When chalcopyrite ZnSnAs$_2$ (space group I$\bar{4}$2d, no. 122) is calculated with PBE0, the bulk elastic modulus is 62 GPa. When Ti$_2$AlN MAX phase is calculated with HSE06, the bulk elastic modulus is 176 GPa. When it is measured, the bulk modulus is 169 GPa (powder, synchrotron X-ray diffraction in a diamond anvil cell to about 50 GPa). We ran LDA, Reuss's bound, as under hydrostatic pressure on K2Ca(CO3)2 (space group R-3m) and found that its bulk elastic modulus is 57 GPa. In experiments on it, the bulk modulus is 48.8 GPa (single crystal, 298 K, single-crystal synchrotron XRD in helium to 6 GPa). We ran r²SCAN, Reuss's bound at 300 K on B2 NiAl (space group Pm$\bar{3}$m, no. 221) and found that its bulk elastic modulus is 168 GPa. In experiments on it, the bulk modulus is 166 GPa. When perovskite KZnF3 (space group Pm-3m) is calculated with rVV10, the bulk elastic modulus is 78 GPa. Experimentally, it has a bulk modulus of 77.6 GPa (from measured elastic constants). We ran RPBE on orthorhombic BeSiN2 (space group Pna21) and found that its bulk elastic modulus is 212 GPa. We ran r²SCAN+U, Reuss's bound at 300 K on orthorhombic EuMnO$_3$ and found that its bulk elastic modulus is 167 GPa. In the lab, EuMnO3 (Pnma) shows a bulk modulus of 170 GPa (orthorhombic perovskite, 300 K, synchrotron powder XRD in diamond anvil cell). When Nb$_2$SnC MAX phase (space group P6$_3$/mmc, no. 194) is calculated with PET-OMAD, Reuss's bound at 300 K, on a structure that the potential relaxed and DFT didn't, the bulk elastic modulus is 152 GPa. When it is measured, the bulk modulus is 180 GPa (211 MAX phase, hexagonal, powder, 300 K, high-pressure synchrotron XRD in DAC). We ran PBEsol, Reuss's bound at 300 K, on the crystal relaxed again in that on C15 CeAl$_2$ and found that its bulk elastic modulus is 73 GPa. Measurements on it find a bulk modulus of 69 GPa. When calcite-type MgCO$_3$ is calculated with SCAN, Reuss's bound, as under hydrostatic pressure, the bulk elastic modulus is 119 GPa. In the lab, MgCO3 (R-3c) shows a bulk modulus of 107 GPa (calcite structure, powder, 300 K, high-pressure energy-dispersive XRD). When B6 Ce1 (space group Pm$\bar{3}$m, no. 221) is calculated with PBEsol, Reuss's bound at 300 K, on the crystal relaxed again in that, the bulk elastic modulus is 169 GPa. As measured, B6 Ce1 (Pm-3m) has a bulk modulus of 167 GPa (simple cubic hexaboride, powder, 15 K, synchrotron x-ray diffraction). We ran OFR2 on Nb4AlC3 (space group P63/mmc) and found that its bulk elastic modulus is 226 GPa.